| Compound | Space group | System | Functional | Remark | Calculated E_gap [eV] | measured |
|---|---|---|---|---|---|---|
| cubic Mn3Sn | Fm-3m, #225 | -4.5% uniaxial strain along [001] | rVV10 | not the ground state; doubtful | 0.00 | unstrained Mn3Sn (P63/mmc): band gap 0 eV (a metal, no gap) |
| orthorhombic La2SeO5 | Aem2, #39 | - | DD-RSH-CAM | - | 6.22 | - |
| orthorhombic Li6TaBiO8 | Fmm2, #42 | - | M06-HF | - | 10.04 | - |
| rhombohedral CdGa4P4S | R3m, #160 | +1.5% biaxial strain in the (10-10) plane, other dimensions held | hybrid DFT (HSE06) | - | 2.13 | - |
| orthorhombic CdF2 (cadmium(II) fluoride) | Pnma, #62 | +1% biaxial strain in the (010) plane | hybrid DFT (HSE06) | - | 4.94 | unstrained CdF2 (Fm-3m): band gap 8.0 eV (approximate) |
| trigonal Pb3TaTi2O9 | P-3m1, #164 | on the lattice of Ba3TaTi2O9 | PBEsol+DMFT | - | 0.00 | - |
| rhombohedral Co4FeVS8 | R3m, #160 | - | DFT (PBEsol) | - | 0.00 | - |
| full-Heusler Co2FeSi | - | +5.4% shear strain between [001] and [110] | PBEsol+DMFT | - | 0.00 | - |
| SiNH6F | R3m | at 1 GPa | B3PW91 | - | 7.03 | - |
| CdHgMgTe3 | I4mm | at 1 GPa | BLYP | - | 0.00 | - |
| BiSb5S2Te7 | Cm | - | rVV10 | - | 0.23 | - |
| rhombohedral HfZrVS6 | R3, #146 | - | r2SCAN+D3(BJ) | - | 0.00 | - |
| monoclinic Ca2Pb4Se3S3 | P2/m, #10 | - | DFT (PBEsol) | - | 0.84 | - |
| tetragonal WFeRu6 | P4/mmm, #123 | +2.25% shear strain between [001] and [110] | PBEsol+DMFT | not the ground state | 0.00 | - |
| tetragonal RuNiAl2 | P4/mmm, #123 | - | v2-sregTM | - | 0.00 | - |
| monoclinic YLuSi2O7 | C2, #5 | - | LMBJ | - | 7.20 | - |
| rhombohedral Li3CuF6 | R3, #146 | on the lattice of Li3AgF6 | hybrid DFT (HSE06) | doubtful: the cells may be in different spin or electronic states, so their differences needn't come from the stated change | 3.91 | - |
| Ti2MnNi2CoAl2 | P-4m2 | on the lattice of Ti2MnRh2CoAl2 | DFT (r2SCAN) | - | 0.00 | - |
| μ-Ta7Ni6 | - | - | WC | - | 0.00 | - |
| monoclinic Pb2Ta2O7 (lead pyrotantalate) | C2/m, #12 | - | DFT (r2SCAN) | - | 3.31 | - |
| tetragonal BaRu2SiP | I4mm, #107 | -3% uniaxial strain along [001], other dimensions held | hybrid DFT (HSE06) | - | 0.00 | - |
| rhombohedral Ca4ZnPb2 | R-3m, #166 | on the lattice of Ca4HgPb2 | hybrid DFT (HSE06) | - | 0.00 | - |
| orthorhombic CS2 (carbon disulphide) | Cmce, #64 | - | PBE0 | - | 4.57 | - |
| monoclinic Ge3Sn3Si2 | Cm, #8 | +1.5% biaxial strain in the (001) plane, other dimensions held | hybrid DFT (HSE06) | - | 0.60 | - |
| trigonal TaRe3S5Te3 | P3m1, #156 | - | r2SCAN+D3(BJ) | - | 0.00 | - |
| C2H18CdN2O12S2 | P-1 | +1.6% biaxial strain in the (001) plane | DD-RSH-CAM | - | 9.85 | - |
| monoclinic Bi2Se3O10 | C2/c, #15 | - | PBEsol+D3(BJ) | - | 3.36 | - |
| trigonal NbSi2O6 | P-31m, #162 | on the lattice of NbGe2O6 | TPSS | - | 0.00 | - |
| tetragonal KF5 | I4_1/amd, #141 | - | DFT (PBEsol) | - | 1.14 | - |
| gamma-gallium(II) selenide | - | +1.6% uniaxial strain along [1-100] | r2SCAN+D3(BJ) | - | 1.27 | unstrained GaSe (R3m): band gap 2.0 eV |
| monoclinic Sn4AtI7 | Cm, #8 | on the lattice of Pb4AtI7 | hybrid DFT (HSE06) | - | 2.33 | - |
| tetragonal Nb7Ru | I4/mmm, #139 | - | vdW-DF-cx | - | 0.00 | - |